Computed values

[GW (G0W0@LDA)] wurtzite AlAs (P6₃mc): calculated band gap = 2.18 eV; vs measured: AlAs (F-43m): band gap 2.23 eV (4 K)
[PBE] Zr2SnSe6, sheet (remark: doubtful: so small a gap may close between the k-points): calculated band gap = 0.06 eV